Calculated properties

Al3AsSb2 in P-4m2 | OFR2 | ΔHf: -0.30 eV atom⁻¹
Sr₄GeSn in R3̄m, no. 166 | GGA-PBEsol | electron effective mass m*: 0.49 m₀
Mg₇S₂Se₂Te₃ in C2/m, no. 12 | GGA-PBEsol | V/N: 21.8 Å³ per atom
AgCdAlS₃ (silver cadmium aluminum sulfide) in Cm, no. 8 | GGA-PBEsol (remark: doubtful) | ε(0): 9.2
MoRu intermetallic in Pm3̄m, no. 221 | revTPSS | density of states N(E) averaged over approximately EF ± 0.2 eV: 1.776 states/eV per atom | mean Fermi velocity ⟨vF⟩: 3.735 10⁵ m/s | spin polarization around the Fermi energy: 23.19 % | largest local magnetic moment (spin contribution): 0.393 Bohr magnetons
yttrium indium oxide in P6₃/mmc, no. 194 | B1WC | computed direct band gap: 3.773 eV
ZrSiC2 in P3m1 | GGA-PBEsol | V/N: 13.1 Å³ per atom
LiBeP (lithium beryllium phosphide) in R3̄m, no. 166 | SCAN | V/N: 13.4 Å³ per atom; vs lab value: LiBeP (P4/nmm): volume 13.15 Å³/atom (diffraction)